compound & symmetry & case & functional & remark & result & expt. \\
\hline
LaTiP2 & R-3m & - & LDA & doubtful: it includes the strain energy of another functional's geometry & formation energy per atom -1.31 eV/atom & - \\
In2Al5P6As & R3m & biaxial ε_∥ = -0.75%, (11-20) plane & r2SCAN & - & orientationally averaged effective hole mass (harmonic average) 0.367 m_0; E(ε) − E(0) 1.329 meV per atom; ⟨σ_∥⟩ (tension positive) -1.279 GPa & - \\
TaAgCu4 & F-43m & - & r2SCAN & - & formation energy per atom 0.11 eV/atom & - \\
BaGa2PbO6 & R-3 & - & LDA & - & conduction-band effective mass 0.37 m_0 & - \\
CuCoRhF6 & P312 & - & PBEsol & - & formation energy per atom -1.36 eV/atom & - \\
Mo3Ag4Cu & P2/m & - & MS1 & - & calculated band gap 0.00 eV & - \\
SrZrO3 & R3c & on the lattice of SrTiO3 & HSE06 & - & calculated lowest direct band-gap energy E_dir 5.963 eV & - \\
Zr2SOH2Br2 & Pm & under +3.6% shear between [100] and [010] & r2SCAN+D3(BJ) & - & calculated lowest direct band-gap energy E_dir 2.866 eV & - \\
Si2C3 & C2/m & uniaxial strain ε = -1% along [100] & GFN1-xTB (tight binding) & - & cell volume per atom 10.4 Å^3/atom & - \\
Ru3Ni2Co2 & C2/m & - & MACE-MPA-0 (machine-learned potential) & - & formation energy per atom 0.15 eV/atom & - \\
MgMn2O8 & P-3m1 & - & rVV10 & - & formation energy per atom -1.63 eV/atom & - \\
cubic perovskite CsMnCl3 & - & biaxial ε_∥ = -1.5%, (001) plane & PET-OMat-S (machine-learned potential) & - & cell volume per atom 26.9 Å^3/atom & unstrained CsMnCl3 (R3m): volume 28.11 Å³/atom (diffraction) \\
Zn2Hg2SeTe3 & Cm & - & HSE06 & - & calculated lowest direct band-gap energy E_dir 0.344 eV & - \\
Li2CuIn & F-43m & - & r2SCAN & - & mass per unit volume 5.166 g/cc; average nearest-neighbour interatomic distance 2.718 Å; a-axis length 6.276 Å; mean Cu-site bond distance (CN = 8) 2.718 Å & - \\
Fe2Ir5 & Immm & - & MACE-MPA-0 (machine-learned potential) & not the ground state & K_0 313 GPa & - \\
In4Al2N3As3 & P3m1 & - & r2SCAN+D4 & - & calculated band gap 0.00 eV & - \\
Ca2Rh3Zn & R-3m & - & WC & doubtful: it includes the strain energy of another functional's geometry & formation energy per atom -0.48 eV/atom & - \\
Zr2TiCo2Si3 & Cmc21 & - & r2SCAN+rVV10 & - & formation energy per atom -0.82 eV/atom & - \\
Mg2Sc2S3Te2 & P-3m1 & - & BEEF-vdW & - & cell volume per atom 27.3 Å^3/atom & - \\
Co3Cu5 & P4/mmm & - & HSE06 & - & net magnetic moment μ 0.75 Bohr magnetons per atom & - \\
HgSe & Pnma & - & HSE06+D3 & - & mass per unit volume 8.071 g/cc; average nearest-neighbour interatomic distance 2.482 Å; a-axis length 7.456 Å; unit-cell parameter b 6.718 Å; lattice parameter c 4.593 Å; mean Se-site bond distance (CN = 2) 2.486 Å & HgSe (cubic, F-43m): density 8.21 g/cm³ (298 K) \\
Mg2SrUO6 & R-3 & - & PBEsol+U+D4 & doubtful & conduction-band effective mass 7.11 m_0 & - \\
TiNbO4 & C2/m & - & r2SCAN & - & mean Nb-site bond distance (CN = 6) 2.053 Å & - \\
Co3Ni & P-6m2 & - & PBEsol+DMFT & - & largest long-lived d-shell local moment in the paramagnetic state 0.769 μB; max. instantaneous d moment 1.612 μB; quasiparticle mass renormalisation 2.112 & - \\